CeIn3 (Pm-3m): theory against experiment

### Band gap
| source | value | notes |
|---|---|---|
| expt. | 0 eV | AuCu3 type, a metal, no gap |
| DFT (r2SCAN) | 0.00 eV | calculated |

### Volume
| source | value | notes |
|---|---|---|
| expt. | 25.80 Å³/atom | diffraction |
| PET-OMat (a learned potential that was trained on PBE), at its own relaxed structure and not DFT's | 26.26 Å³/atom | calculated |
| DFT (PBE) | 26.23 Å³/atom | calculated |
| revPBE | 26.95 Å³/atom | calculated |
| DFT (LDA) | 23.89 Å³/atom | calculated |
| r²SCANh | 26.22 Å³/atom | calculated |
| optB86b-vdW | 25.44 Å³/atom | calculated |
| revTPSS | 24.66 Å³/atom | calculated |
| DFT (PBEsol) | 24.68 Å³/atom | calculated |
| PBE+D3 | 25.07 Å³/atom | calculated |
| rVV10 | 26.79 Å³/atom | calculated |
| PBE0 | 26.33 Å³/atom | calculated |
| BLYP | 28.54 Å³/atom | calculated |
| hybrid DFT (HSE06) | 26.41 Å³/atom | calculated |
| MACE-MPA-0 (a learned potential that was trained on PBE), at its own relaxed structure and not DFT's | 26.12 Å³/atom | calculated |

### Lattice constant a
| source | value | notes |
|---|---|---|
| expt. | 4.68 Å | AuCu3 type |
| expt. | 4.691 Å | diffraction |
| expt. | 4.687 Å | - |
| revTPSS | 4.621 Å | calculated |
| r²SCAN+D4 | 4.678 Å | calculated |
| hybrid DFT (HSE06) | 4.727 Å | calculated |
| BLYP | 4.851 Å | calculated |
| vdW-DF3-opt2 | 4.668 Å | calculated |
| DFT (PBE) | 4.716 Å | calculated |
| revPBE | 4.759 Å | calculated |
| vdW-DF-cx | 4.638 Å | calculated |
| DFT (PBEsol) | 4.622 Å | calculated |
| DFT (LDA) | 4.572 Å | calculated |
| DFT (r2SCAN) | 4.697 Å | calculated |
| RPBE | 4.776 Å | calculated |
| PBE0 | 4.722 Å | calculated |
| HSEsol | 4.667 Å | calculated |

### Formation energy
| source | value | notes |
|---|---|---|
| expt. | -47.88 kcal/mol, or -0.5191 eV/atom | formation enthalpy, AuCu3 type, 298 K, DTA |
| PBE+D3 | -0.425 eV/atom | calculated |
| r²SCANh | -0.648 eV/atom | calculated |
| BEEF-vdW | -0.421 eV/atom | calculated |
| SCAN | -0.58 eV/atom | calculated |
| DFT (PBEsol) | -0.428 eV/atom | calculated |
| LAK | -0.573 eV/atom | calculated |
| B3LYP | -0.561 eV/atom | calculated |
| PBE0 | -0.618 eV/atom | calculated |
| PET-OMat (a learned potential that was trained on PBE), at its own relaxed structure and not DFT's | -0.432 eV/atom | calculated |
| DFT (PBE) | -0.42 eV/atom | calculated |
| hybrid DFT (HSE06) | -0.599 eV/atom | calculated |
| revTPSS | -0.466 eV/atom | calculated |
| revPBE | -0.414 eV/atom | calculated |
| DFT (r2SCAN) | -0.538 eV/atom | calculated |